We ran MS2 on cubic InCo₂Sc in Fm3̄m and found that its theoretical E_gap is 0.00 eV.

When rhombohedral MoTaCN in R3m (with the lattice vectors of TaNbCN) is calculated with r²SCAN+SOC, the theoretical E_gap is 0.00 eV.

We ran MACE-MPA-0 (machine-learned potential) on hexagonal SnAuBa in P6₃/mmc and found that its formation enthalpy is -0.70 eV per atom.

When trigonal ordered Mo₀.₅W₁.₅Ta in P3̄m1 is calculated with r²SCAN+SOC, the formation enthalpy is -0.12 eV per atom.

When Mg2ZnO3 in Immm is calculated with r²SCAN+D3(BJ), the mean high-frequency relative permittivity is 3.491 and the directionally averaged long-wavelength refractive index is 1.868.

We ran r²SCAN on rhombohedral ordered ZnSnSe₀.₅Te₁.₅ in R3m and found that its N(E) within ~0.2 eV of E_F is 0.135 states/eV per atom.

We ran PBEsol on Cs2PuBr3Cl3 in P1 and found that its isotropic aggregate V_P is 1.991 km/s, its transverse acoustic velocity v_T in polycrystalline form is 1.030 km/s and its θ_D^el is 106.0 K.

We ran r²SCAN on orthorhombic ordered In₀.₈Ga₀.₂As in Imm2 (with the lattice vectors of In₄GaP₅) and found that its nearest-neighbor distance averaged over all atoms is 2.483 Å and its mean distance between the arsenic site and the 4 closest atoms is 2.520 Å.

When tetragonal Zn₂ZrGe in P4/mmm is calculated with PBEsol, the lowest zone-center optical phonon frequency (negative if imaginary) is 114.4 cm^-1, the 300 K lattice-scattering resistivity in the basal plane is 9.825 uOhm cm, the ρ_ph(300 K) along c is 11.30 uOhm cm, the e-ph coupling constant is 0.301 and the 300 K electron mean free path is 12.70 nm.

We ran PET-MAD-S 1.6 (machine-learned potential) on tetragonal IrPt₃Si₂ in P4̄m2 and found that its formation enthalpy is -0.77 eV per atom.

When YAg2Zn2 in I4/mmm (+1.2% biaxial strain in the (110) plane) is calculated with r²SCAN, the N(E) within ~0.2 eV of E_F is 0.498 states/eV per atom, the E_strain is 2.670 meV per atom and the mean in-plane stress (negative in compression) is 1.836 GPa.

We ran PET-OMAD-S (machine-learned potential) on tetragonal HfMgN₂ in I4₁/amd and found that its mean atomic volume is 11.0 A^3/atom.

When SiSe2 (bulk chain structure of edge-sharing tetrahedra, Ibam) at ambient pressure is measured, the highest zone-centre phonon is 515 cm⁻¹ (Raman). We ran rVV10 on orthorhombic SiSe₂ in Ibam (P = 8 GPa) (remark: without LO-TO splitting) and found that its ω_max(Γ) is 489 cm^-1.

We ran PET-MAD-S 1.6 (machine-learned potential) on cubic ordered Al₀.₂₅In₀.₇₅P in P4̄3m and found that its mean atomic volume is 24.3 A^3/atom.

We ran Stillinger-Weber (force field) on trigonal ordered Cd₀.₂₅Hg₀.₂₅Zn₀.₅Se in P3m1 and found that its mean atomic volume is 25.2 A^3/atom.

When rhombohedral Bi₂Sr₃O₈ in R3̄m (with the lattice vectors of Sr₃V₂O₈) is calculated with PBEsol (remark: without LO-TO splitting), the ω_max(Γ) is 824 cm^-1.

As measured, unstrained NiSi (Pnma) has a volume of 12.09 Å³/atom (diffraction). When MnP-type NiSi in Pnma (+2% isotropic strain within the (100) plane) is calculated with PET-OMAD-S (machine-learned potential), the mean atomic volume is 12.0 A^3/atom.

Measurements on Al2Se3 (Cc) find a volume of 24.63 Å³/atom (diffraction). We ran vdW-DF on Al2Se3 in P3m1 and found that its mean atomic volume is 25.4 A^3/atom.

We ran r²SCAN on tetragonal CdSr₂O₃ in I4/mmm and found that its theoretical minimum direct band gap is 2.319 eV.

When rhombohedral ordered CdS₀.₅Se₀.₂₅Te₀.₂₅ in R3m is calculated with r²SCAN, the formation enthalpy is -0.71 eV per atom.

We ran B3LYP on NaAgZnSnS4 in I-4 and found that its mean atomic volume is 25.1 A^3/atom.

When orthorhombic Ni₂Zn₃Y in Cmmm is calculated with LDA (remark: doubtful: it includes the strain energy of another functional's geometry), the formation enthalpy is -0.37 eV per atom.

When Ba4Cu in Pm-3m is calculated with vdW-DF-C09, the N(E) within ~0.2 eV of E_F is 0.964 states/eV per atom.

When PbBiVO5 in P-1 is calculated with PBEsol (remark: without LO-TO splitting), the ω_max(Γ) is 855 cm^-1.

When hexagonal SnCuLa₃Se₇ in P6₃ is calculated with RS-DDH, the theoretical minimum direct band gap is 2.226 eV.

When monoclinic MoHf₂ in C2/m is calculated with LDA (VWN), the N(E) within ~0.2 eV of E_F is 1.434 states/eV per atom and the average Fermi velocity is 3.194 10⁵ m/s.

When Ruddlesden-Popper SnBa₂O₄ (+4.5% [100] uniaxial strain, lateral dimensions fixed) is calculated with PBEsol, the theoretical E_gap is 2.47 eV.

When cubic PbRhZrLi in F4̄3m is calculated with PET-OMAD-S+D3(BJ) (machine-learned potential), the formation enthalpy is -0.60 eV per atom.

Measurements on unstrained InCuSSe (I-42d) find a band gap of 1.25 eV (powder, diffuse reflectance). We ran B3PW91 on orthorhombic InCuSSe in I2₁2₁2₁ (-2.25% [001] uniaxial strain, lateral dimensions fixed) and found that its theoretical E_gap is 1.32 eV.

We ran r²SCAN on L12 AlCu₃ (remark: without LO-TO splitting) and found that its ω_max(Γ) is 304 cm^-1.

When orthorhombic AgCs₂As in Cmcm (under biaxial strain of +4.5% in the (001) plane, other dimensions fixed) is calculated with r²SCAN, the E_strain is 17.39 meV per atom and the mean in-plane stress (negative in compression) is 1.459 GPa.

We ran r²SCAN-L on tetragonal Al₃Mo₄Ti in I4/mmm (with the lattice vectors of TiCu₄Al₃) and found that its theoretical E_gap is 0.00 eV.